monoclinic AlAs3GaIn4N3 (space group Cm, monoclinic), at 5 GPa by HSE -> near-Fermi-level density of states (DOS, window half-width ≈ 0.4 eV) 0.099 states/eV per atom
rhombohedral BGa2N4Sc (space group R3m, rhombohedral), on the lattice of ScAl2BN4 by GGA-PBEsol -> directionally averaged hole effective mass (harmonic mean) 0.704 m₀
trigonal C5CrMo2Si2 (space group P3m1, trigonal) by r²SCAN -> power reflection coefficient at 589 nm 45.91 %, index of refraction n for 589 nm light 2.757, extinction coefficient κ (λ = 589 nm) 2.505, index of refraction n for 193 nm light 1.783, extinction coefficient κ (λ = 193 nm) 1.813
Sc2MnZn (space group Cmmm), spins 120° spiral by GGA-PBEsol -> length of lattice vector a 4.502 Å, cell length b 4.513 Å, c 6.608 Å, density ρ 5.200 g/cm³, average nearest-neighbour interatomic distance 2.752 Å
orthorhombic ordered ZnS0.25Se0.75 (space group Pmn21, orthorhombic) by DD-RSH-CAM -> computed minimum direct band gap 3.124 eV
hexagonal CHfNbS (space group P63mc, hexagonal) by r²SCAN -> mean atomic volume 14.2 Å^3/atom
rhombohedral Ge2H2S3 (space group R-3, rhombohedral), -1.5% biaxial strain in the (0001) plane by HSE06+D3 -> computed minimum direct band gap 3.777 eV, energy difference ΔE with respect to the unstrained lattice 0.502 meV per atom, mean in-plane stress σ_∥ (positive = tensile) -0.210 GPa
Hg3Zn5S6Se2 (space group P3m1), +1.6% biaxial strain in the (0001) plane by r2SCANh -> computed minimum direct band gap 0.846 eV
rhombohedral Sn3Te5Zn2 (space group R-3m, rhombohedral) by PET-OMat-S (machine-learned potential) -> polycrystalline shear modulus in the Voigt-Reuss-Hill approximation 9.78 GPa, Young's modulus E in the Hill approximation 27.23 GPa, elastic constant C11 53.76 GPa, elastic constant C12 37.01 GPa, elastic constant C13 31.81 GPa, elastic constant C33 68.72 GPa
W6PtRh (space group P4/mmm), at 1.5 GPa by r²SCAN -> length of lattice vector a 3.955 Å, c 7.910 Å, density ρ 18.80 g/cm³, average nearest-neighbour interatomic distance 2.790 Å, minimum distance from Pt to its nearest neighbors 2.797 Å, largest Pt–ligand distance in the first coordination shell 2.806 Å
monoclinic I4LiY (space group C2/m, monoclinic) by r2SCAN+D3(BJ) -> formation energy from the elements -1.76 eV per atom
cubic GaMnMo4Se8 (space group F-43m, cubic), -2% biaxial strain in the (111) plane by HSE -> highest spin moment of any atom 3.565 μB
trigonal CNNb2Ti2 (space group P3m1, trigonal) by r2SCAN+rVV10 -> near-Fermi-level density of states (DOS, window half-width ≈ 0.2 eV) 0.658 states/eV per atom
tetragonal Co4Fe4NiRe (space group P4mm, tetragonal) by SevenNet-l3i5 (machine-learned potential) (remark: doubtful: it relaxed to a cell whose proportions differ from the given one's by over 8%) -> elastic constant C44 138.7 GPa, Poisson's ratio (Voigt–Reuss–Hill average) 0.335, longitudinal sound velocity v_l (polycrystalline) 5.810 km/s, transverse sound velocity v_t of the polycrystalline aggregate 2.894 km/s, Debye temperature (elastic) 431.1 K
cubic Cu4NbRu (space group F-43m, cubic) by PET-OMat-S (machine-learned potential) -> formation energy from the elements 0.01 eV per atom
trigonal BiHInK (space group P3m1, trigonal) by DFT-LDA -> incompressibility 24 GPa
monoclinic FeMn6Pt2 (space group C2/m, monoclinic), on the lattice of FePt2Ni6 by HSE -> near-Fermi-level density of states (DOS, window half-width ≈ 0.2 eV) 0.345 states/eV per atom, spin polarisation of the electronic states near the Fermi level -37.07 %, highest spin moment of any atom 3.903 μB
tetragonal Ge2Mn2Yb (space group I4/mmm, tetragonal), +1.6% biaxial strain in the (001) plane by GGA-PBEsol (remark: not the ground state; 4f moments left out) -> net magnetic moment μ 0.81 μ_B/atom
triclinic C18H16Cl2N4Pd (space group P-1, triclinic), at 2 GPa by HSE06+D3 -> length of lattice vector a 6.813 Å, cell length b 7.507 Å, c 9.093 Å, density ρ 1.995 g/cm³, average nearest-neighbour interatomic distance 1.200 Å, minimum distance from Cl to its nearest neighbors 2.286 Å; vs experiment: C18H16Cl2N4Pd (P-1): a = 7.166, b = 7.916, c = 9.529 Å (293 K, X-ray diffraction, on the paper's own axes)
monoclinic Fe2P4RhRu (space group Pm, monoclinic) by r²SCAN -> density ρ 7.334 g/cm³, average nearest-neighbour interatomic distance 2.240 Å, length of lattice vector a 5.270 Å, cell length b 3.212 Å, c 5.880 Å, β (conventional cell) 90.09 °
orthorhombic C3TaTi3 (space group Cmcm, orthorhombic) by r²SCAN -> incompressibility 236 GPa
monoclinic C2HgN2Se2 (space group P21/c, monoclinic) by r2SCAN+D3(BJ)-ATM -> formation energy from the elements 0.34 eV per atom
triclinic CaNbO6V (space group P-1, triclinic), P-1 order with 67% unlike pairs by GGA-PBEsol (remark: doubtful: it relaxed to a cell whose proportions differ from the given one's by over 8%) -> formation energy from the elements -2.76 eV per atom
orthorhombic AuCl3Co (space group Cmc21, orthorhombic) by r2SCAN+D3(BJ) -> conduction-band effective mass 2.15 m₀
tetragonal Mg4SSeTe2 (space group P-4m2, tetragonal) by GGA-PBEsol -> incompressibility 43 GPa
WCo7 (space group Fm-3m) by PBEsol+DMFT -> largest screened d-shell local moment in the paramagnetic phase 0.802 μB, highest instantaneous on-site magnetic moment of the d electrons 1.639 μB, mass enhancement factor 1.818
Ta2TiMo9 (space group Immm) by r2SCAN+SOC (remark: doubtful: it includes the strain energy of another functional's geometry) -> formation energy from the elements -0.14 eV per atom
tetragonal Cu2GaInPd4 (space group I4/mmm, tetragonal) by r²SCAN -> computed bandgap energy 0.00 eV
tetragonal Al4Ni3Ru2W (space group P4mm, tetragonal) by r²SCAN -> near-Fermi-level density of states (DOS, window half-width ≈ 0.2 eV) 0.591 states/eV per atom
triclinic C6H11NSe5 (space group P1, triclinic), at 6 GPa by HSE06+D3 -> computed minimum direct band gap 2.044 eV
cubic GeLi3 (space group Fm-3m, cubic) by MACE-MPA-0 (machine-learned potential) -> incompressibility 28 GPa
trigonal CdS3SeZn3 (space group P3m1, trigonal) by PET-OMAD-S (machine-learned potential) -> incompressibility 67 GPa